Calculated properties

We ran MS1 on BaTiO₃ (Amm2) and found that its cell volume per atom is 12.9 A^3/atom. Measurements on it find a volume of 12.87 Å³/atom (diffraction).